Measurements on ZnMoO4 (P2/c) find an optical gap of 3.17 eV (at an unstated temperature, by optical absorption, on a powder of microcrystals). At the HISS level, ZnMoO₄ (zinc molybdate) [P2₁/c] shows a calculated band gap Eg of 6.8 eV. According to HSE06, AuMgZn₂ [I4/mmm] has a calculated band gap Eg of 0.0 eV.